Compound; Space group; System; Method; Result; lab value
FeSi-type RuSi; P2₁3; -; PET-OMat-S (machine-learned potential); "shear modulus (Hill average) 86.82 GPa; Young's modulus (Hill average) 226.3 GPa; elastic constant C11 260.1 GPa; elastic constant C12 157.4 GPa; elastic constant C44 123.4 GPa; Poisson's ratio (Hill average) 0.303"; -
HfS₂; Pa3̄; -; SevenNet-l3i5+D3(BJ) (machine-learned potential); "shear modulus (Hill average) 36.90 GPa; Young's modulus (Hill average) 99.18 GPa; energy relative to the octahedral (1T) structure 197.7 meV/atom; Poisson's ratio (Hill average) 0.344; longitudinal speed of sound in a polycrystal 4.811 km/s; transverse speed of sound in a polycrystal 2.347 km/s"; -
SnPdAg₂; P4/nmm; -; PET-OMat-S (machine-learned potential); "shear modulus (Hill average) 12.81 GPa; Young's modulus (Hill average) 36.59 GPa; elastic constant C11 119.1 GPa; elastic constant C12 57.15 GPa; elastic constant C13 85.31 GPa; elastic constant C33 84.86 GPa"; -
CdCaSi₂O₆; C2/c; -; SevenNet-0 (machine-learned potential); "shear modulus (Hill average) 38.32 GPa; Young's modulus (Hill average) 100.8 GPa; Poisson's ratio (Hill average) 0.315; longitudinal speed of sound in a polycrystal 5.969 km/s; transverse speed of sound in a polycrystal 3.100 km/s; elastic Debye temperature 442.9 K"; -
pyrochlore Lu2Zr2O7; Fd-3m; -; r²SCAN+D3(BJ); "shear modulus (Hill average) 97.59 GPa; Young's modulus (Hill average) 249.1 GPa; elastic constant C11 336.1 GPa; elastic constant C12 110.0 GPa; elastic constant C44 88.46 GPa"; -
wurtzite GaN; P6₃mc; -; PET-OMat-S (machine-learned potential); "shear modulus (Hill average) 117.2 GPa; Young's modulus (Hill average) 286.4 GPa; elastic constant C11 340.7 GPa; elastic constant C12 105.3 GPa; elastic constant C13 70.37 GPa; elastic constant C33 368.8 GPa"; shear modulus 121 GPa (hexagonal, Voigt average of measured single-crystal stiffnesses), Young's modulus 290 GPa, C11 390 GPa (298 K), C12 145 GPa (single crystal, 300 K), C13 106 GPa (wurtzite, single crystal, bulk), C33 398 GPa (single crystal, 300 K)
SnCs₂F₆; Fm3̄m; -; PET-MAD-S 1.6 (machine-learned potential); "shear modulus (Hill average) 18.48 GPa; Young's modulus (Hill average) 41.25 GPa; elastic constant C11 43.62 GPa; elastic constant C12 5.06 GPa; elastic constant C44 17.96 GPa; Poisson's ratio (Hill average) 0.116"; -
W3Pt; Pm-3m; on the lattice of Ni3Pt; MACE-MPA-0 (machine-learned potential); "shear modulus (Hill average) 180.7 GPa; Young's modulus (Hill average) 502.8 GPa; elastic constant C11 850.7 GPa; elastic constant C12 731.5 GPa; elastic constant C44 363.3 GPa; Poisson's ratio (Hill average) 0.391"; -